crystal; space group; system; lab value; functional; result
MgO; P4_2/mnm; +1% uniaxial strain along [001]; -; LAK; mean electron mass 0.38 electron masses
Li2GaAlO4; C2221; -; -; GGA-PBE; theoretical band gap 3.84 eV
WSeTe; -; 2D sheet; -; HSE; theoretical band gap 1.97 eV
ZnSiAsSb; R3m; +1% biaxial strain in the (0001) plane; -; PBE+D3(BJ); "density of states within about 0.2 eV of the Fermi level 0.322 states/eV per atom; mean Fermi velocity 4.308 10⁵ m/s"
Pt3Ag; Cmmm; -; Pt3Ag (Pm-3m): volume = 14.83 Å³/atom (diffraction); EAM (force field); volume 15.0 Å³ per atom
Sr2GaAl2Ge; Pmm2; +1.5% biaxial strain in the (100) plane, other dimensions held; -; GGA-PBEsol; "mean distance to the nearest neighbour 2.831 Å; shortest distance from Al to its first shell of neighbours 2.502 Å; longest distance from Al to its first shell of neighbours 2.543 Å"
Ba2ZnN2; I4/mmm; -3% biaxial strain in the (100) plane; -; r²SCAN; mean electron mass 0.56 electron masses
MgCr2O4; I4_1/amd; +3% biaxial strain in the (001) plane; -; mBJ; mean electron mass 1.90 electron masses